Computed values

| compound | space group | case | theory | remark | result | expt. |
|---|---|---|---|---|---|---|
| ScTiN2 | Pmmn | - | GGA-PBE | - | cell volume per atom 10.4 A^3/atom | - |
| A-type Y2O3 | - | at 10 GPa | GGA-PBE | - | static dielectric constant ε0 16.8 | Y2O3 (Ia-3) at ambient pressure: static permittivity = 15 (approximate value) |
| In2AlGaAs4 | P3m1 | - | PBE+D3(BJ) | - | calculated energy band gap 0.00 eV | - |
| Ta6O | C2/m | -3% biaxial strain in the (001) plane, other dimensions held | GGA-PBE | - | density of electronic states g(E) within roughly 0.2 eV on either side of the Fermi level 0.511 states/eV per atom | - |
| Pb4SSeTe2 | Pmm2 | -0.8% biaxial strain in the (010) plane | GGA-PBEsol | - | cell volume per atom 29.7 A^3/atom | - |
| In5Ga3N8 | P-4 | -0.5% biaxial strain in the (001) plane | GFN1-xTB (tight binding) | - | cell volume per atom 15.3 A^3/atom | - |
| Fe2MnNi5 | Pmmm | - | SevenNet-0 (machine-learned potential) | - | Voigt–Reuss–Hill shear modulus 50.78 GPa; VRH Young's modulus 136.2 GPa; VRH Poisson's ratio 0.341; polycrystalline longitudinal sound velocity 4.976 km/s; polycrystalline transverse sound velocity 2.442 km/s; ΘD (elastic) 364.7 K | - |
| Cu2SnS3 | Cc | -1% biaxial strain in the (001) plane | PBEsol0 | - | calculated direct gap Eg,dir 1.085 eV | - |
| Ca3CoNb2O9 | P1 | - | PBE+U | - | highest spin magnetic moment among all atomic sites 2.720 Bohr magnetons | - |
| bulk Janus 3R-MoSSe | - | - | PBE+D3(BJ) | - | crystal density 6.271 g cm⁻³; mean nearest-neighbour distance 2.443 Å; lattice parameter a 3.215 Å; unit-cell edge length c 18.37 Å; mean distance d_avg of the 6 nearest atoms from the Mo site 2.464 Å | - |
| Sr2SnRuO6 | I4/m | - | r2SCAN meta-GGA | - | highest spin magnetic moment among all atomic sites 1.510 Bohr magnetons | - |
| Be10ZnCdO12 | P1 | +2% biaxial strain in the (010) plane | HSE06@PBE | - | calculated direct gap Eg,dir 4.813 eV | - |
| antiperovskite Fe3PdN | - | -1.5% biaxial strain in the (001) plane | GGA-PBEsol | - | net magnetization 1.55 Bohr magnetons per atom | - |
| AlB2As3 | P-3m1 | at 4.5 GPa | DFT-LDA | - | calculated energy band gap 0.00 eV | - |
| In2O3 | Pnma | - | revPBE | - | structural energy difference relative to the Ia-3 form 226.1 meV/atom | - |
| In3N2Sb | Imm2 | - | MACE-MPA-0 (machine-learned potential) | - | Voigt–Reuss–Hill shear modulus 23.29 GPa; VRH Young's modulus 63.64 GPa; VRH Poisson's ratio 0.366; polycrystalline longitudinal sound velocity 4.074 km/s; polycrystalline transverse sound velocity 1.873 km/s; ΘD (elastic) 229.2 K | - |
| KNiFeAs2 | I-4m2 | - | LAK | - | density of electronic states g(E) within roughly 0.2 eV on either side of the Fermi level 0.408 states/eV per atom | - |
| HfFeSe | F-43m | -1.2% uniaxial strain along [111] | rSCAN | - | calculated energy band gap 0.00 eV | - |
| InGa3O6 | Cm | +1.5% biaxial strain in the (001) plane | GGA-PBEsol | - | calculated direct gap Eg,dir 1.383 eV | In0.5Ga1.5O3 (alloy, monoclinic beta-Ga2O3 type (dominant), C2/m): band gap = 4.55 eV (film) |
| Hg5S3Se2 | R3m | +2% biaxial strain in the (0001) plane | PW91 | - | ΔE vs. the undeformed cell 5.724 meV/atom; average in-plane normal stress (+ tensile, − compressive) 1.594 GPa | - |
| face-centered cubic Pt | - | - | GGA-PBEsol | doubtful | bulk modulus B0 284 GPa | bulk modulus = 278.3 GPa (fcc) |
| Cd2PCl | R3m | +2.4% biaxial strain in the (0001) plane | GGA-PBEsol | - | perpendicular strain ε⊥ along the (0001) normal -1.985 % | - |
| SnCdTe2 | P-6m2 | at 6 GPa | revPBE | - | density of electronic states g(E) within roughly 0.2 eV on either side of the Fermi level 0.444 states/eV per atom | - |
| Ba2MnGe3 | Fddd | - | GGA-PBE | - | net magnetization 0.64 Bohr magnetons per atom | - |
| CdZnW2O8 | P2 | - | GGA-PBEsol | - | shortest bond length from Cd to its first coordination sphere 2.197 Å; longest Cd–neighbour distance in the first coordination sphere 2.334 Å | - |
| RuNiAg | Fmm2 | on the lattice of RuNiCu | GGA-PBE | - | mean nearest-neighbour distance 2.439 Å; mean distance d_avg of the 14 nearest atoms from the Ag site 2.751 Å | - |
| W2Mo2S3Te5 | Pm | -1.5% uniaxial strain along [100] | PET-MAD-S 1.6+D3(BJ) (machine-learned potential) | - | ΔE vs. the undeformed cell 2.047 meV/atom; σ_uniaxial (tensile > 0) -1.898 GPa | - |
| Si7C | C2/m | +2.25% biaxial strain in the (001) plane, other dimensions held | WC | - | density of electronic states g(E) within roughly 0.4 eV on either side of the Fermi level 0.085 states/eV per atom | - |
| PbHgSe2 | P-6m2 | - | DFT-LDA | doubtful: it includes the strain energy of another functional's geometry | heat of formation -0.09 eV atom⁻¹ | - |
| InAl3As4 | Amm2 | - | GFN1-xTB (tight binding) | - | cell volume per atom 22.0 A^3/atom | - |
| C | Fd-3m | -1% biaxial strain in the (001) plane | GGA-PBE | - | reciprocal of the direction-averaged inverse hole effective mass 0.341 mₑ; ΔE vs. the undeformed cell 4.496 meV/atom; average in-plane normal stress (+ tensile, − compressive) -11.91 GPa | unstrained C (diamond, Fd-3m): hole mass = 0.75 m_e (Hall effective mass) |
| TiVHfS6 | - | sheet | GGA-PBEsol | - | calculated energy band gap 0.00 eV | - |